formula  space group  system  measured  theory  calculated bandgap energy [eV]
rhombohedral Bi2Se3  R-3m  -  band gap = 0.27 eV (tetradymite, 298 K)  HSE  0.59
monoclinic Ga5InTe6  Cm, no. 8  2D slab, 1-layer  -  PBE0@PBE  2.82
orthorhombic PtNa2As2  Cmcm, no. 63  -  -  HSE  0.00
ZrTiO4  I-4m2  (100) surface, 3.9 Å film  bulk ZrTiO4 (alloy, Pbcn): band gap = 3.65 eV (diffuse reflectance at room temperature)  HSE  5.35
GaS  R-3m  sheet, 1 layer  GaS (3-layer polytype, R-3m): band gap = 2.55 eV (film, room-temperature photoluminescence)  HSE  3.49
cubic boron phosphide(110) surface  -  slab thickness = 7.9 Å  bulk BP (zincblende, F-43m): band gap = 2.1 eV (300 K)  SCAN  0.76
C14 VBe2(10-10) surface  P63/mmc, no. 194  slab thickness = 11.3 Å  -  GGA-PBE  0.00
chalcopyrite CuInSe2  I-42d  (110) surface, 8.2 Å film  bulk CuInSe2 (chalcopyrite, I-42d): band gap = 1.04 eV  GGA-PBE  0.71
LaSr  -  (11-20) thin film, approx. thickness 12 Å, Ba instead of the outermost Sr  -  GGA-PBEsol  0.00
ordered Ba0.5Sr0.5O  -  (11-20) thin film, around 8 Å thick, {110} surface in the parent cubic setting, substitutional Ca on the outermost Ba sites  -  GGA-PBE  1.92
monoclinic PtCo2Fe(010) surface  C2/m, no. 12  slab thickness = 5.2 Å  -  LDA  0.00
hexagonal niobium phosphide(11-20) surface  P-6m2, no. 187  slab thickness = 6.6 Å  bulk NbP (I41md): band gap = 0 eV (a metal, no gap)  r²SCAN  0.00